When AgInTe2 (I-42d) is measured, the volume is 33.02 Å³/atom (diffraction). Calculations on chalcopyrite silver indium telluride with LDA yield an atomic volume of 32 A^3/atom. Experiment gives ScS (Fm-3m) a volume of 17.23 Å³/atom (diffraction). With PBEsol, we obtain for rock-salt scandium monosulfide [No. 225] an atomic volume of 17 A^3/atom. Measurements on LaSn3 (Pm-3m) find a volume of 27.17 Å³/atom (diffraction). Calculations on L12 lanthanum tristannide with LDA yield an atomic volume of 26 A^3/atom. Experiment gives ZrB2 (P6/mmm) at ambient pressure a volume of 10.18 Å³/atom (diffraction). Calculations on AlB2-type ZrB2 [P6/mmm] (at 10 GPa) with PBEsol yield an atomic volume of 10 A^3/atom. Calculations on BeZnSeTe [R3m] (-3% biaxial strain in the (0001) plane) with LDA yield a strain energy per atom of 18.81 meV per atom and a mean in-plane stress (negative in compression) of -4.871 GPa. Calculations on Mg3ZnO4 [Cm] with PBE yield a ΔHf of -2.3 eV per atom. Calculations on spinel cadmium aluminate with PBEsol yield a bulk modulus of 187 GPa. Calculations on TiSiC2 [No. 156] (under uniaxial strain of +1% in the [0001] direction) with PBEsol yield a hole conductivity effective mass (directional harmonic mean) of 0.353 m_0, a strain energy per atom of 0.410 meV per atom and a uniaxial stress σ (positive in tension) of 1.224 GPa. Calculations on CaGaN [P4/nmm] with r2SCAN yield a DOS within ~0.2 eV of EF of 0.138 states/eV per atom, a direction-averaged Drude plasma frequency of 4.208 eV, an unscreened plasma energy in the basal plane of 4.980 eV, a Drude plasma energy ħω_p along the c axis of 1.877 eV, a ⟨ρλ⟩ (orientational average) of 25.60 10⁻¹⁶ Ω m² and a basal-plane ρλ of 18.57 10⁻¹⁶ Ω m². In experiments on CaTe (Fm-3m) at ambient pressure, the optical gap is 4.1 eV. With PBEsol, we obtain for B1 calcium telluride (under 2 GPa pressure) a calculated energy band gap of 1.2 eV. Calculations on NaAgCl2 [No. 123] with PBE+D3(BJ) yield a formation energy referenced to the Fm-3m phases of AgCl and NaCl of 0.698 meV per atom. Calculations on Al3N2P [No. 156] with PBE yield an atomic volume of 13 A^3/atom. When Au (Fm-3m) at ambient pressure is measured, the density is 19.3 g/cm³ (pure). When Au (fcc, Fm-3m) at ambient pressure is measured, a = 4.08 Å. With PBEsol, we obtain for Au (gold) (under 6 GPa pressure) a lattice parameter a of 4.038 Å, a crystallographic density Dx of 19.87 g cm⁻³, an average nearest-neighbor distance ⟨dNN⟩ of 2.855 Å, a shortest center-to-vertex distance in the Au coordination polyhedron of 2.855 Å, a longest Au–neighbour distance in the first coordination sphere of 2.855 Å and a ΔV/V0 of -3.043 %. With PBE, we obtain for NiAl (nickel monoaluminide) [No. 123] (same cell size and shape as NiZn) a DOS within ~0.2 eV of EF of 0.516 states/eV per atom, a mean magnitude of the group velocity on the Fermi surface of 5.956 10⁵ m/s and a largest local magnetic moment (spin contribution) of 0.000 μ_B. With PBEsol, we obtain for ringwoodite (magnesium orthosilicate) an average electron effective mass of 0.38 m_0. Calculations on Nb2CSn MAX phase [No. 194] with PBE yield a ΔHf of -0.5 eV per atom.